Computed values

HISS gives Ti2Fe2Ir2SnAl (space group #115) (-3% uniaxial strain along [110], other dimensions held) a density of states within about 0.2 eV of the Fermi level of 0.099 states/eV per atom and a spin polarisation near the Fermi level of 98.74 %.

PBEsol predicts that Sr2InBi5 (space group Cmmm) has a density of states within about 0.2 eV of the Fermi level of 0.641 states/eV per atom and an energy relative to the I4/mmm structure of 6.50 meV/atom.

PBEsol predicts that Hf2CAs (space group P63/mmc) (+2% biaxial strain in the (0001) plane, other dimensions held) has a density of states within about 0.2 eV of the Fermi level of 0.525 states/eV per atom, an energy relative to the unstrained cell of 13.53 meV/atom and a mean in-plane stress, positive in tension of 7.123 GPa.

PBEsol gives MoRu (space group #221) a density of states within about 0.2 eV of the Fermi level of 2.103 states/eV per atom, a mean Fermi velocity of 3.339 10⁵ m/s, a spin polarisation near the Fermi level of 7.44 % and a largest spin moment on one atom of 0.141 μB.

PBEsol gives ZnHfNbC (space group P2/m) (on the lattice of MgHfNbC) a density of states within about 0.2 eV of the Fermi level of 0.574 states/eV per atom, a shear modulus (Hill average) of 53.89 GPa, a Young's modulus (Hill average) of 131.9 GPa, a Poisson's ratio (Hill average) of 0.224, a longitudinal speed of sound in a polycrystal of 4.169 km/s and a transverse speed of sound in a polycrystal of 2.486 km/s.

PBEsol predicts that δ-Ni2Al3 has a density of states within about 0.2 eV of the Fermi level of 0.260 states/eV per atom, a shear modulus (Hill average) of 92.82 GPa, a Young's modulus (Hill average) of 228.9 GPa, an elastic constant C11 of 257.6 GPa, an elastic constant C12 of 88.85 GPa and an elastic constant C13 of 72.95 GPa. Measurements on it find a Young's modulus of 229 GPa (nanoindentation).

PBEsol gives Sr2MgSn3 (space group #8) a density of states within about 0.2 eV of the Fermi level of 0.290 states/eV per atom, a shear modulus (Hill average) of 18.07 GPa, a Young's modulus (Hill average) of 46.76 GPa, a Poisson's ratio (Hill average) of 0.294, a longitudinal speed of sound in a polycrystal of 3.442 km/s and a transverse speed of sound in a polycrystal of 1.860 km/s.

PBEsol gives Ti2RhCu3Al2 (space group P3m1) a density of states within about 0.2 eV of the Fermi level of 0.604 states/eV per atom.

r²SCAN gives TiNiSi3 (space group #65) a density of states within about 0.2 eV of the Fermi level of 0.264 states/eV per atom.

HSE06 predicts that MgLa3Fe (space group #221) has a density of states within about 0.2 eV of the Fermi level of 0.673 states/eV per atom.

rev-vdW-DF2 gives YScAu2Si2 (space group #156) (remark: doubtful: the average over energy may be far from the value at the Fermi level itself, and can even change the other way) a density of states within about 0.2 eV of the Fermi level of 0.402 states/eV per atom.

r²SCAN predicts that CaZnBiSb (space group I4/mmm) has a density of states within about 0.2 eV of the Fermi level of 0.119 states/eV per atom, a shear modulus (Hill average) of 20.54 GPa, a Young's modulus (Hill average) of 52.95 GPa, an elastic constant C11 of 90.85 GPa, an elastic constant C12 of 43.86 GPa and an elastic constant C13 of 19.32 GPa.

TPSS gives PtAu (space group #166) a density of states within about 0.2 eV of the Fermi level of 0.595 states/eV per atom and a mean Fermi velocity of 6.389 10⁵ m/s.

BLYP gives Au3Bi (space group #139) a density of states within about 0.2 eV of the Fermi level of 0.419 states/eV per atom and a mean Fermi velocity of 6.946 10⁵ m/s.

WC predicts that Ta2MoO6 (space group P-31m) has a density of states within about 0.2 eV of the Fermi level of 0.465 states/eV per atom, a spin polarisation near the Fermi level of -24.22 % and a largest spin moment on one atom of 1.680 μB.

SCAN predicts that L12 AlCo3 (-1.5% biaxial strain in the (001) plane) has a density of states within about 0.2 eV of the Fermi level of 0.410 states/eV per atom, a mean Fermi velocity of 3.145 10⁵ m/s, a spin polarisation near the Fermi level of -23.79 %, a largest spin moment on one atom of 1.511 μB, an energy relative to the unstrained cell of 3.295 meV/atom and a mean in-plane stress, positive in tension of -2.992 GPa.

MVS predicts that Pd3WSSe4 (space group #156) has a density of states within about 0.2 eV of the Fermi level of 0.557 states/eV per atom.

HSE12s gives ScPtNiCu (space group #47) a density of states within about 0.2 eV of the Fermi level of 0.183 states/eV per atom.

LDA gives Y4Al5Zn (space group Amm2) (+1% uniaxial strain along [100]) a density of states within about 0.2 eV of the Fermi level of 0.826 states/eV per atom.

r2SCAN+rVV10 predicts that YFeNi4 (space group #216) has a density of states within about 0.2 eV of the Fermi level of 0.889 states/eV per atom, a spin polarisation near the Fermi level of -75.88 % and a largest spin moment on one atom of 3.313 μB.

r²SCAN gives MnCu4S5 (space group #82) (-1% biaxial strain in the (001) plane) a density of states within about 0.2 eV of the Fermi level of 0.504 states/eV per atom, a spin polarisation near the Fermi level of 32.30 % and a largest spin moment on one atom of 2.495 μB.

r²SCAN gives Ta5Mn4Ni (space group #123) (+3% biaxial strain in the (001) plane, other dimensions held) a density of states within about 0.2 eV of the Fermi level of 0.607 states/eV per atom, an energy relative to the unstrained cell of 42.35 meV/atom and a mean in-plane stress, positive in tension of 15.02 GPa.

HSE06 predicts that CrRu2Ir6 (space group #12) has a density of states within about 0.2 eV of the Fermi level of 0.656 states/eV per atom.

r²SCAN predicts that Hf2CrMn3 (space group #166) (+2.4% biaxial strain in the (10-10) plane) (remark: doubtful) has a density of states within about 0.2 eV of the Fermi level of 0.533 states/eV per atom, a spin polarisation near the Fermi level of 35.49 % and a largest spin moment on one atom of 2.330 μB.

SCAN+rVV10 gives SrAg4Ge3 (space group P4/mmm) a density of states within about 0.2 eV of the Fermi level of 0.354 states/eV per atom.

r²SCAN predicts that Li8Cu (space group #139) (-2% biaxial strain in the (100) plane) has a density of states within about 0.2 eV of the Fermi level of 0.406 states/eV per atom.

PBEsol gives WNi4 (space group I4/m) a density of states within about 0.2 eV of the Fermi level of 0.929 states/eV per atom, a shear modulus (Hill average) of 109.2 GPa, a Young's modulus (Hill average) of 288.0 GPa, an elastic constant C11 of 375.9 GPa, an elastic constant C12 of 195.5 GPa and an elastic constant C13 of 223.3 GPa. In experiments on WNi4 (alloy, Fm-3m), the Young's modulus is 253 GPa (film, nanoindentation).

LDA gives SnSi3C2Ge2 (space group P-4m2) a density of states within about 0.2 eV of the Fermi level of 0.174 states/eV per atom.

r²SCAN gives UCoGa5 (space group #123) (+1% biaxial strain in the (001) plane) a density of states within about 0.2 eV of the Fermi level of 0.465 states/eV per atom, an energy relative to the unstrained cell of 2.298 meV/atom and a mean in-plane stress, positive in tension of 2.129 GPa.

HSE06 predicts that KTmO2 (space group #166) has a density of states within about 0.2 eV of the Fermi level of 0.773 states/eV per atom, a spin polarisation near the Fermi level of -100 % and a largest spin moment on one atom of 1.947 μB.

LDA (VWN) predicts that Nb3B4 (space group Immm) has a density of states within about 0.2 eV of the Fermi level of 0.297 states/eV per atom.

MS-B86bl gives La3Ru2Pb3 (space group #12) a density of states within about 0.2 eV of the Fermi level of 0.591 states/eV per atom.